(11$\bar{2}$0)-oriented MgTiN$_{2}$ surface (space group R$\bar{3}$m), 7.5-Å-thick slab / HSE06 / computed smallest direct gap: 1.613 eV
GaSb (space group P42/mnm), (001) surface, 8.7 Å film / vdW-DF-cx / computed smallest direct gap: 0.732 eV; vs experiment: bulk GaSb (F-43m): band gap = 0.8 eV (80 K, optical absorption edge)